Task: estimate the DFT (PBEsol) result for MnCoNi2 (Pmmm) (uniaxial strain ∥ [100]: -2.4%).
Answer: unit cell dimension a 2.402 angstrom, b-axis length 3.552 angstrom, cell parameter along the c axis 4.931 angstrom, volumetric mass density 9.128 g/cm^3, mean nearest-neighbor separation 2.402 angstrom and shortest Ni–X distance (X in the first shell) 2.402 angstrom

Q: What does PET-OMat-S+D3(BJ) (machine-learned potential) give for HfSSe (R3m) (uniaxial strain ∥ [1-100]: +2.4%)?
A: The volume per atom is 22.9 Å^3/atom.

Q: What does PET-MAD-S 1.6 (machine-learned potential) give for In3GaP3Sb (Pmm2)?
A: The volume per atom is 26.2 Å^3/atom.

Task: estimate the PBE+D3 result for Zn4As2S (P4/mmm).
Answer: volume per atom 19.3 Å^3/atom

Q: What does DFT (PBE) give for anatase TiO2 (+1.2% (001) biaxial strain)?
A: The CBM effective mass is 0.60 mₑ.
Experiment gives unstrained TiO2 (anatase, I41/amd) an electron mass of 1 m_e (single crystal).

Q: What does HSEsol give for MgZn3O4 (Pm)?
A: The calculated Eg^dir is 2.832 eV.
Experiment gives MgZn3O4 (alloy, P63mc) a band gap of 3.83 eV (film, optical absorption).

Q: What does HSE06 hybrid DFT give for a nanosheet of GeSb2Se4?
A: The calculated energy band gap is 0.42 eV.

Task: estimate the r2SCAN meta-GGA result for KLaZr2O6 (I-42m) (-3.6% biaxial strain parallel to (001), zero out-of-plane strain).
Answer: hole effective mass mh* harmonically averaged over directions 1.250 mₑ, E_strain 46.42 meV atom⁻¹ and mean in-plane stress σ∥ (positive = tensile) -15.75 GPa

Q: What does DFT (PBEsol) give for BeO (F-43m)?
A: The calculated energy band gap is 6.65 eV.
Experimentally, BeO (P63mc) has a band gap of 10.6 eV.

Task: estimate the HSE06 hybrid DFT result for Sc2Ge2Te5 (P-3m1) (-0.8% (10-10) biaxial strain).
Answer: calculated energy band gap 0.96 eV

Task: estimate the DFT-LDA result for ordered In0.5Ga0.5N (P3m1) (+1% (10-10) biaxial strain).
Answer: E_strain 2.465 meV atom⁻¹ and mean in-plane stress σ∥ (positive = tensile) 3.053 GPa

Task: estimate the DFT (PBEsol) result for ZrV3N4 (Pm-3m) (same cell size and shape as Hf3ZrN4).
Answer: c44 89.25 GPa, maximum local spin moment 1.255 Bohr magnetons, ν (Hill average) 0.156, isotropic aggregate VP 5.778 km/s, isotropic aggregate VS 3.688 km/s and θD from elastic constants 534.6 K

Q: What does r2SCAN meta-GGA give for GaAlP2 (P3m1) (remark: without LO-TO splitting)?
A: The highest-frequency Γ mode without LO–TO splitting is 453 1/cm.

Task: estimate the DFT (PBEsol) result for cubic perovskite YRh3B (+4.5% (110) biaxial strain).
Answer: volume per atom 15.1 Å^3/atom
In experiments on unstrained YRh3B (Pm-3m), the volume is 14.44 Å³/atom (diffraction).

Task: estimate the DFT (PBE) result for LiNbCl3 (P63/mmc).
Answer: formation energy from the elements -1.14 eV/atom

Q: What does DFT (PBEsol) give for ordered Cd0.5Hg0.5Te (P3m1) (uniaxial strain ∥ [11-20]: -0.5%)?
A: The frequency of the lowest Γ-point optical mode (negative values denote imaginary frequencies) is 22.11 1/cm.

Q: What does DFT (PBE) give for V3Fe3Ga2C2 (P-4m2)?
A: The formation energy from the elements is -0.20 eV/atom.

Task: estimate the PBE0 result for Ge2SbNbO6 (Amm2).
Answer: calculated Eg^dir 3.303 eV

Task: estimate the DFT-LDA result for TiPSe3 (R-3).
Answer: mean density of states in a window of roughly ±0.2 eV centred on EF 0.789 states/eV per atom, maximum local spin moment 0.006 Bohr magnetons and spin polarization around the Fermi energy 10.62 %

Task: estimate the DFT (PBE) result for HfNbGe2Si2 (C2).
Answer: mean density of states in a window of roughly ±0.2 eV centred on EF 0.286 states/eV per atom

Task: estimate the DFT (PBEsol) result for TiIrBr6 (C2/c) (remark: doubtful: it includes the strain energy of another functional's geometry).
Answer: formation energy from the elements -0.96 eV/atom

Task: estimate the SevenNet-l3i5 (machine-learned potential) result for Na3Cu2F5 (I4/mmm) (remark: doubtful: it relaxed to a cell whose proportions differ from the given one's by over 8%).
Answer: formation energy from the elements -2.01 eV/atom

Task: estimate the DFT (PBE) result for Fe5ZnO8 (F-43m) (uniaxial strain ∥ [110]: +1.2%) (remark: doubtful).
Answer: mean density of states in a window of roughly ±0.4 eV centred on EF 0.508 states/eV per atom

Task: estimate the HSE06 hybrid DFT result for zinc blende GaAs (F-43m).
Answer: calculated energy band gap 1.36 eV
Experimentally, it has a band gap of 1.43 eV (sphalerite, at Γ).

Q: What does rigid-ion Morse (force field) give for SnGeO4 (Cmmm) (+0.75% shear strain between [010] and [001])?
A: The E_strain is 0.166 meV atom⁻¹ and the σ_shear is 0.669 GPa.

Q: What does r2SCAN meta-GGA give for palmierite-type Ba3Nb2O8 (R-3m) (+3% uniaxial strain along [1-100])?
A: The unit cell dimension a is 6.184 angstrom, the cell parameter along the c axis is 21.21 angstrom, the volumetric mass density is 5.251 g/cm^3, the mean nearest-neighbor separation is 2.029 angstrom, the shortest Ba–X distance (X in the first shell) is 2.559 angstrom and the maximum distance from Ba to its first-shell neighbors is 2.798 angstrom.
In the lab, unstrained Ba3Nb2O8 (R-3m) shows a = 6.048, c = 21.289 Å (diffraction).

Task: estimate the DFT (PBEsol) result for LaB6 (Pm-3m) (on the lattice of YB6).
Answer: ν (Hill average) 0.218, isotropic aggregate VP 8.969 km/s, isotropic aggregate VS 5.386 km/s and θD from elastic constants 832.2 K
When unstrained LaB6 (Pm-3m) is measured, the Poisson's ratio is 0.2 and the Debye temperature is 468 K (from resistivity below 300 K, all phonon modes considered).

Task: estimate the DFT (PBEsol) result for CdHgSSe (R3m) (-1% (0001) biaxial strain).
Answer: perpendicular strain ε⊥ along the (0001) normal 0.917 %

Q: What does DFT (PBE) give for wurtzite AlN?
A: The B0 is 195 GPa.
Experiment gives it a bulk modulus of 211 GPa (wurtzite).

Q: What does r2SCAN meta-GGA give for Na2MoO4 (Cmcm) (remark: without LO-TO splitting)?
A: The highest-frequency Γ mode without LO–TO splitting is 927 1/cm.
Experiment gives Na2MoO4 (cubic spinel, Fd-3m) a highest zone-centre phonon of 888 cm⁻¹ (powder, 300 K, Raman spectroscopy).

Q: What does DFT-LDA give for ZrSiO4 (F-43m) (-1% (110) biaxial strain)?
A: The frequency of the lowest Γ-point optical mode (negative values denote imaginary frequencies) is -59.56 1/cm.

Q: What does DFT (PBEsol) give for ZnIn2SnO6 (P-6m2) (under 3 GPa)?
A: The calculated energy band gap is 0.00 eV.